AlZn2 (P-3m1)
functional: r²SCAN-L
cell volume per atom: 15.1 Å3/atom

Br2ClI (C2/m), +3% biaxial strain in the (001) plane
functional: HSE06+D3
cell volume per atom: 38.3 Å3/atom

Cd4S2Te3Zn (R3m)
functional: r2SCAN
cell volume per atom: 29.8 Å3/atom

stishovite (O2Si) (P42/mnm)
functional: PBEsol
cell volume per atom: 7.9 Å3/atom
expt.: volume = 7.76 Å³/atom (diffraction)

ZrFeRhGa (F-43m), +1.5% biaxial strain in the (001) plane
functional: HSEsol
cell volume per atom: 14.4 Å3/atom

AsGaIn2Sb2 (Imm2)
functional: PBEsol
cell volume per atom: 30.3 Å3/atom

GeSi10C (P3m1), -2% biaxial strain in the (0001) plane
functional: MACE-MPA-0 (machine-learned potential)
cell volume per atom: 18.5 Å3/atom

CsH2I4K (I422)
functional: PBEsol
cell volume per atom: 37.6 Å3/atom